Computed values

| Formula | Space group | Theory | Remark | Calculated band-gap energy [eV] | experiment |
|---|---|---|---|---|---|
| Gd₁₅TiSi₈O₄₀ | P1, No. 1 | HSE06 | - | 3.24 | - |
| LaTiSbO₆ | P2/m, No. 10 | DD-r²SCANH with spin-orbit coupling | - | 5.06 | - |
| Cs3Bi2Cu3O6 | R-3m | HSE06 | - | 2.44 | - |
| Ba3Ge2Si2Se | Pnma | HSE06 | - | 1.70 | - |
| MgW₆O₁₂ | R3̄, No. 148 | HSE06 | - | 2.17 | - |
| TiNi3-type ThPd3 | P63/mmc | r2SCAN | - | 0.00 | - |
| MgZnO2 | P4/mmm | r2SCAN | - | 2.34 | Mg0.5Zn0.5O (alloy): band gap 4.5 eV (film, metastable solid solution) |
| BeTe | P4₂/mnm, No. 136 | HSE06 | - | 2.65 | BeTe (zinc blende, F-43m): band gap 2.8 eV (300 K, indirect, optical reflection) |
| AuSb₁₆F₄₇ | P1, No. 1 | HSE06 | - | 3.46 | - |
| Na₃LiDy₄Pd₂₄O₃₂ | Imm2, No. 44 | HSE06 | 4f levels left out | 0.47 | - |
| Al₃VO₆ | Pna2₁, No. 33 | HSE06 | - | 3.38 | - |
| MgTiTeO₆ | P4₂nm, No. 102 | HSE06 | - | 3.62 | - |
| CaIr2Si2 | P4/nmm | r2SCAN | - | 0.00 | - |
| BeO | Pm3̄n, No. 223 | HSE06 | - | 7.06 | BeO (wurtzite, P63mc): band gap 10.6 eV |
| Rb2K2OCl2 | I4/mmm | HSE06 | - | 2.13 | - |
| Ti₄CoBe₃ | R3̄m, No. 166 | r2SCAN | - | 0.00 | - |
| Ba2AlSbS5 | Pnma | HSEsol | - | 3.17 | band gap 2.57 eV (powder, 295 K, diffuse reflectance) |
| BiAlSiO₅ | P2₁/c, No. 14 | r2SCAN | - | 4.45 | - |
| BaNb₂O₄ | Pbcn, No. 60 | HSE06 | - | 1.44 | - |
| Ba₄Nb₁₂O₁₉ | I4/mmm, No. 139 | r2SCAN | - | 0.00 | - |
| Sr₃Y₆₈U₂Mo₁₁O₁₄₄ | P1̄, No. 2 | r2SCAN | - | 1.73 | - |
| Ca₁₀V₆O₂₅ | P6̄, No. 174 | HSE06 | - | 3.78 | - |
| Sc₄NiAu₃Pb₄ | I4̄2m, No. 121 | r2SCAN | - | 0.00 | - |
| Rb3MgRh3Sn3O14 | P1 | HSE06 | - | 1.00 | - |
| Zn₃WO₆ | C2/c, No. 15 | HSE06 | - | 4.08 | - |
| HfZr₃O₈ | I4̄2m, No. 121 | DD-r²SCANH with spin-orbit coupling | - | 6.54 | - |
| PuGeO4 | I41/a | r²SCAN+U | - | 2.00 | - |
| PbCu16In8B7Se31Cl | P1 | r²SCANh | - | 1.53 | - |
| CuP₂O₆ | C2/c, No. 15 | r2SCAN | - | 1.89 | - |
| KNH₂ | P2₁/m, No. 11 | HSE06 | - | 3.58 | - |
| La₂GaAlO₆ | R3̄, No. 148 | HSE06 | - | 5.76 | - |
| VW4 | I4/m | r2SCAN | - | 0.00 | - |